hexagonal tantalum niobium carbide TaNbC2 (space group P-6m2) | SevenNet-l3i5 (machine-learned potential) | enthalpy of formation: -0.4 eV per atom
rock-salt scandium antimonide | PET-OMat-S (machine-learned potential) | enthalpy of formation: -0.9 eV per atom [lab value: formation enthalpy = -224 kJ/mol (298 K, direct synthesis calorimetry)]